Computed values

Ag3BiSe4 (I-42m, tetragonal) by vdW-DF-cx → density of states N(E) averaged over approximately E_F ± 0.2 eV 0.650 states/eV per atom
Hf3B4 (Immm), at 10 GPa by HSEsol → density of states N(E) averaged over approximately E_F ± 0.2 eV 0.211 states/eV per atom
WAs (I41md), on the lattice of WP by HISS+SOC → density of states N(E) averaged over approximately E_F ± 0.2 eV 0.388 states/eV per atom, Fermi velocity averaged over the Fermi surface 5.868 10⁵ m/s
AlZrSc5Sn (Amm2) by HSE06 hybrid DFT → density of states N(E) averaged over approximately E_F ± 0.2 eV 1.016 states/eV per atom
In2Ga2N3As (Pm, monoclinic) by r2SCAN meta-GGA → density of states N(E) averaged over approximately E_F ± 0.2 eV 0.101 states/eV per atom
MoCr4Al (F-43m) by DFT (PBEsol) → density of states N(E) averaged over approximately E_F ± 0.2 eV 0.623 states/eV per atom
TaRuCu4 (F-43m, cubic) by optB86b-vdW → density of states N(E) averaged over approximately E_F ± 0.2 eV 0.651 states/eV per atom
Al4N2AsSb (Pmm2, orthorhombic), +2% (100) biaxial strain by HSE06 hybrid DFT → density of states N(E) averaged over approximately E_F ± 0.2 eV 0.134 states/eV per atom
TaW2Ti4Cu2 (C2/m, monoclinic) by DFT (PBEsol) → density of states N(E) averaged over approximately E_F ± 0.2 eV 1.015 states/eV per atom, Hill shear modulus 46.92 GPa, Young's modulus E in the Hill approximation 128.4 GPa, polycrystalline Poisson's ratio ν (Hill average) 0.369, polycrystalline longitudinal sound velocity 4.623 km s⁻¹, transverse wave speed c_T in a polycrystalline solid 2.109 km s⁻¹
Cu3Se2 (R32) by r2SCAN+SOC → density of states N(E) averaged over approximately E_F ± 0.2 eV 0.853 states/eV per atom
Sc3Co4Hg (R-3m, rhombohedral) by DFT (PBEsol) → density of states N(E) averaged over approximately E_F ± 0.2 eV 0.577 states/eV per atom
Zr3SSe2Te3 (P3m1) by HSE06 hybrid DFT → density of states N(E) averaged over approximately E_F ± 0.2 eV 0.128 states/eV per atom
Nb8Fe (Fmmm, orthorhombic), at 2 GPa by MS0 → density of states N(E) averaged over approximately E_F ± 0.2 eV 0.957 states/eV per atom
Ta4Ni (I4/m, tetragonal) by r2SCAN meta-GGA → density of states N(E) averaged over approximately E_F ± 0.2 eV 1.046 states/eV per atom, Hill shear modulus 46.55 GPa, Young's modulus E in the Hill approximation 129.8 GPa, C11 266.7 GPa, C12 174.8 GPa, C13 173.0 GPa
TiCu2Al (P63/mmc, hexagonal) by HSE03 → density of states N(E) averaged over approximately E_F ± 0.2 eV 0.291 states/eV per atom
Nb5Ge (P-62m, hexagonal) by r2SCAN meta-GGA → density of states N(E) averaged over approximately E_F ± 0.2 eV 0.845 states/eV per atom
Zr2B3 (Cmcm, orthorhombic) by r2SCAN+SOC → density of states N(E) averaged over approximately E_F ± 0.2 eV 0.356 states/eV per atom
Mn2Fe3In4 (P-3m1, trigonal), at 12 GPa by HSE06 hybrid DFT → density of states N(E) averaged over approximately E_F ± 0.2 eV 0.251 states/eV per atom, spin polarisation in the vicinity of the Fermi level -31.18 %, largest on-site spin moment 3.929 μ_B
Al2Co (I41/amd, tetragonal) by DFT-LDA → density of states N(E) averaged over approximately E_F ± 0.2 eV 0.598 states/eV per atom
WIr8 (I4/mmm, tetragonal) by r2SCAN meta-GGA → density of states N(E) averaged over approximately E_F ± 0.2 eV 0.710 states/eV per atom, Hill shear modulus 230.9 GPa, Young's modulus E in the Hill approximation 573.5 GPa, C11 696.6 GPa, C12 152.2 GPa, C13 256.7 GPa
ScTiPd6 (P4/mmm, tetragonal) by vdW-DF2 (remark: doubtful) → density of states N(E) averaged over approximately E_F ± 0.2 eV 0.435 states/eV per atom
AuCuIn2Bi4 (P3m1, trigonal), ε_biax = +1% in the (0001) plane, all other strains zero by N12 → density of states N(E) averaged over approximately E_F ± 0.2 eV 0.512 states/eV per atom
Cs3RuO4 (I4/mmm, tetragonal) by SCAN → density of states N(E) averaged over approximately E_F ± 0.2 eV 0.647 states/eV per atom, spin polarisation in the vicinity of the Fermi level 100 %, largest on-site spin moment 0.650 μ_B
Fe7Pt (Pmmm) by HSE06 hybrid DFT → density of states N(E) averaged over approximately E_F ± 0.2 eV 0.320 states/eV per atom, spin polarisation in the vicinity of the Fermi level -33.90 %, largest on-site spin moment 3.203 μ_B
ZnGa3 (P4/mmm) by rMGGAC (remark: doubtful: the run may have ended in a false, metastable or unconverged electronic or spin state) → density of states N(E) averaged over approximately E_F ± 0.2 eV 0.352 states/eV per atom, Fermi velocity averaged over the Fermi surface 13.44 10⁵ m/s
Co6PtNi2 (P-3m1) by HISS (remark: doubtful: the run may have ended in a false, metastable or unconverged electronic or spin state) → density of states N(E) averaged over approximately E_F ± 0.2 eV 0.285 states/eV per atom, spin polarisation in the vicinity of the Fermi level -22.33 %, largest on-site spin moment 2.391 μ_B
Ti4CrFe3 (P4/mmm, tetragonal) by r2SCAN meta-GGA → density of states N(E) averaged over approximately E_F ± 0.2 eV 0.618 states/eV per atom
Fe2AlB2 (Cmmm, orthorhombic) by r2SCAN+SOC → density of states N(E) averaged over approximately E_F ± 0.2 eV 0.142 states/eV per atom, largest on-site spin moment 1.600 μ_B, highest atom-resolved orbital moment m_L in absolute value 0.007 μ_B [observed: ordered moment 1.4 μB (orthorhombic AlFe2B2 type, for Fe, neutron powder diffraction)]
Zr3NbCN3 (Amm2) by LAK → density of states N(E) averaged over approximately E_F ± 0.2 eV 0.309 states/eV per atom
CaPdAl6 (P4/mmm) by DFT (PBEsol) → density of states N(E) averaged over approximately E_F ± 0.2 eV 0.295 states/eV per atom
post-perovskite iron sesquioxide, +1.2% (010) biaxial strain by DFT (PBEsol) → density of states N(E) averaged over approximately E_F ± 0.2 eV 0.898 states/eV per atom, spin polarisation in the vicinity of the Fermi level -94.45 %, largest on-site spin moment 3.721 μ_B [observed: unstrained Fe2O3 (α, corundum, R-3c): ordered moment 5 μB (for Fe, approximate, neutron diffraction)]
NbSe2 (niobium(IV) selenide) (P42/mnm, tetragonal) by WC → density of states N(E) averaged over approximately E_F ± 0.2 eV 0.593 states/eV per atom